First-principles data

Within PET-OMAD-S (machine-learned potential), Al2Ru3Cu in P-3m1 is found to have a lowest zone-centre optic mode frequency (negative when imaginary) of 124.8 1/cm.
Within r²SCAN, AlRuTaTi in P4mm is found to have a (ρλ)_avg over directions of 8.966 10⁻¹⁶ Ω m², a basal-plane ρλ of 6.961 10⁻¹⁶ Ω m², a ρλ figure of merit for c-axis transport of 21.15 10⁻¹⁶ Ω m², a polycrystalline Poisson's ratio ν (Hill average) of 0.324, an isotropic aggregate VP of 5.106 km s⁻¹ and a transverse elastic wave velocity in the polycrystal of 2.605 km s⁻¹.
BAl3As4 in R3m was studied in GGA-PBEsol, where its θD^el equals 402.1 K.
Within GGA-PBEsol, A-type lanthanum oxide is found to have an atomic volume of 15.9 Å³ per atom. Experimentally, La2O3 (Ia-3) has a volume of 18.62 Å³/atom (diffraction).